Simulation summary

W2S3Se (P1), Te substituting for S (site 2 of 3), 1 in 18 by r2SCAN+rVV10+SOC (remark: doubtful: it includes the strain energy of another functional's geometry) → substitution energy 1.52 eV
MnNi5 (Cmmm) by MACE-MPA-0 (machine-learned potential) → shear modulus (Hill average) 91.12 GPa, Young's modulus (Hill average) 234.6 GPa, Poisson's ratio (Hill average) 0.287, longitudinal speed of sound in a polycrystal 5.969 km/s, transverse speed of sound in a polycrystal 3.262 km/s, elastic Debye temperature 483.2 K
O5 Sb1 V1 (C2/c), neutral Sb antisite on the vanadium site, 28-atom simulation cell, with respect to the elemental phases by HSE06 (remark: doubtful: it includes the strain energy of another functional's geometry) → defect formation energy 4.96 eV
Si4 Ti1 V1 (C2/m), neutral vanadium monovacancy, 36-atom simulation cell, with respect to the elemental phases by LDA (remark: doubtful: it includes the strain energy of another functional's geometry) → defect formation energy 1.64 eV
CaPtGe (P21/c), (001) surface, 7.0 Å film by PBEsol → work function 3.91 eV
ordered Ba<sub>0.5</sub>Sr<sub>0.5</sub>AgP (P-3m1), P-site Ge, sublattice concentration 1/8 by PBEsol (remark: doubtful) → net spin moment of the cell 0.389 μB, largest spin moment on one atom 0.058 μB
Ga2 Pt1 Rh3 (P2/m), neutral O interstitial, 24-atom host supercell by SCAN → density of states within about 0.4 eV of the Fermi level 0.630 states/eV per atom
C3 Ge2 Si3 (Pm), Ge-site Ga (site 2 of 2), sublattice concentration 1/8 by r2SCAN → lattice constant a 4.807 Å, lattice constant b 3.143 Å, lattice constant c 6.877 Å, mean distance from the doped site to its nearest neighbour 2.039 Å, change in volume per atom -0.260 %
Mo1 Rh2 Zn1 (P4/mmm) by r2SCAN → lattice constant a 2.813 Å, lattice constant c 7.070 Å, density 10.89 g/cm³, mean distance to the nearest neighbour 2.645 Å, shortest distance between two atoms 2.630 Å
Au2 Pt1 (P-3m1), (10-11) facet, slab thickness = 11.6 Å by PBEsol → calculated band gap 0.00 eV
Zn3 Zr2 (Cmcm) by LDA → density of states within about 0.2 eV of the Fermi level 0.995 states/eV per atom
Cu1 Fe3 Pt4 (P4/mmm) by SevenNet-l3i5 (machine-learned potential) → elastic constant C44 65.97 GPa, Poisson's ratio (Hill average) 0.394
O4 Sn3 Zn1 (Amm2), Zn-site Sb (site 1 of 2), sublattice concentration 1/4 by LDA (remark: doubtful: it includes the strain energy of another functional's geometry) → substitution energy 0.62 eV
ordered PtSe<sub>1.2</sub>Te<sub>0.8</sub> (P-3m1), Pt-site In (next to 3 Se and 3 Te), sublattice concentration 1/20 by vdW-DF2 → density of states within about 0.4 eV of the Fermi level 0.322 states/eV per atom
Au4 Ga3 La1 (P4/mmm), Ga-site Al (5-fold site), sublattice concentration 1/12 by r2SCAN → lattice constant a 4.497 Å, lattice constant c 7.968 Å, mean distance from the doped site to its 5 nearest neighbours 2.538 Å, change in volume per atom 0.042 %
Ru1 Ti3 Zn2 (P4/mmm) by WC → density of states within about 0.2 eV of the Fermi level 0.460 states/eV per atom
θ-Al<sub>2</sub>Cu, Al-site Na, x_Na = 6.25% by HSE06 → density of states within about 0.4 eV of the Fermi level 0.294 states/eV per atom
TaWN2 (Cmc21), (010) surface, 8.7 Å film by BEEF-vdW → density of states within about 0.2 eV of the Fermi level 0.347 states/eV per atom
C2 Mg1 Mn1 O6 (R-3) by LDA → largest spin moment on one atom 4.557 μB
Sb1 Sc2 Se1 (R-3m) by HSE06 (remark: doubtful: it includes the strain energy of another functional's geometry) → energy of formation -1.43 eV per atom
Mg4In3 (P63/m), Si substituting for In, 8.33% Si by HSE06 → density of states within about 0.4 eV of the Fermi level 0.355 states/eV per atom
ordered Cd<sub>0.25</sub>Hg<sub>0.75</sub>Se<sub>0.75</sub>S<sub>0.25</sub> (R3m) by PBE0-1/3 (remark: doubtful: it includes the strain energy of another functional's geometry) → energy of mixing from CdHg3Se4 and CdHg3S4 in the P-43m structure 4.143 meV/atom
barium hydride nitride (Ba<sub>2</sub>NH) (R3m), neutral Ba monovacancy (site 1 of 2), 28-atom host supercell by PBEsol+SOC → net spin moment of the cell 1.977 μB, largest spin moment on one atom 0.334 μB, largest orbital moment on one atom, in size 0.015 μB
Al5 Ta1 Ti4 (P4/mmm), (110) facet, slab thickness = 7.9 Å by HSE06 (remark: doubtful: it includes the strain energy of another functional's geometry) → surface energy 1.93 J/m²
Co8 Cu1 (I4/mmm), (001) facet, slab thickness = 5.2 Å by PBEsol → net moment 1.58 μB per atom
Ni3Cu4 (C2/m), (001) surface, 15.6 Å film by PBEsol → work function 4.53 eV
Si5C3 (I-42m) by r2SCAN+SOC → calculated widest gap near the Fermi level 0.420 eV, calculated gap between filled and empty levels 0.420 eV
ZrNbO4 (C2/m), (001) surface, 12.8 Å film by HSE06 (remark: doubtful: it includes the strain energy of another functional's geometry) → surface energy 0.89 J/m²
ordered InAs<sub>0.5</sub>Sb<sub>0.5</sub> (I-42d), (110) facet, slab thickness = 11.2 Å by HSE06 → calculated smallest direct gap 1.183 eV [lab value: InAs0.5Sb0.5 (alloy, zinc blende, F-43m): band gap 0.11 eV (film, 5 K, magneto-infrared transmission)]
Mg2VO4 (Fd-3m), Ti substituting for Mg, 1 in 8 by PBEsol → density of states within about 0.4 eV of the Fermi level 0.381 states/eV per atom, spin polarisation near the Fermi level 97.03 %, net spin moment of the cell 6 μB, largest spin moment on one atom 1.142 μB
Co1 Fe1 P4 (P2/m) by r2SCAN → density of states within about 0.4 eV of the Fermi level 0.183 states/eV per atom, spin polarisation near the Fermi level 26.72 %, largest spin moment on one atom 0.592 μB
In1 S1 Sc3 (Pm-3m), neutral H interstitial, 40-atom host supercell by LDA → density of states within about 0.4 eV of the Fermi level 0.616 states/eV per atom